Computed values

MgPbZnSe3 (P6_3mc), at 6 gigapascals
functional: r²SCAN
volume: 25.6 Å³ per atom

CsHgGaF6 (P312)
functional: OFR2
volume: 19.3 Å³ per atom

V2Au (C2/m)
functional: GGA-PBEsol
volume: 14.3 Å³ per atom

FeCuSb2O6 (R3)
functional: HLE17
remark: doubtful: the run may have ended in a false, metastable or unconverged electronic or spin state
net magnetic moment: 0.18 μB per atom

CdSnS (P3m1), +1.2% biaxial strain in the (0001) plane
functional: mTASK
density of states within about 0.2 eV of the Fermi level: 0.275 states/eV per atom
mean Fermi velocity: 7.424 10⁵ m/s

Hf5Os4Co (P4/mmm)
functional: HSE12s
density of states within about 0.2 eV of the Fermi level: 0.179 states/eV per atom

zircon-type BiVO4, under uniaxial strain of +0.75% in the [001] direction
functional: PET-OMAD-S+D3(BJ) (machine-learned potential)
volume: 14.0 Å³ per atom
experiment: unstrained BiVO4 (I41/amd): volume = 14.63 Å³/atom (diffraction)

In2B2NAs3 (Amm2)
functional: vdW-DF3-opt1
calculated band gap: 0.00 eV

CdHgZn4Se6 (P3m1)
functional: MACE-MPA-0+D3(BJ) (machine-learned potential)
shear modulus (Hill average): 18.17 GPa
Young's modulus (Hill average): 49.39 GPa
elastic constant C11: 82.10 GPa
elastic constant C12: 47.71 GPa
elastic constant C13: 38.93 GPa
elastic constant C33: 113.9 GPa

NiPtSi4 (P2_12_12)
functional: HSE
bulk modulus: 159 GPa

GeC (Imm2)
functional: rev-vdW-DF2
density: 4.412 g/cm³
mean distance to the nearest neighbour: 1.789 Å
lattice constant a: 3.020 Å
lattice constant b: 14.20 Å
lattice constant c: 5.946 Å
mean distance from the Ge site to its first shell of neighbours: 1.867 Å

MnAlSbS (R3m)
functional: HSEsol
remark: not the ground state
calculated band gap: 1.20 eV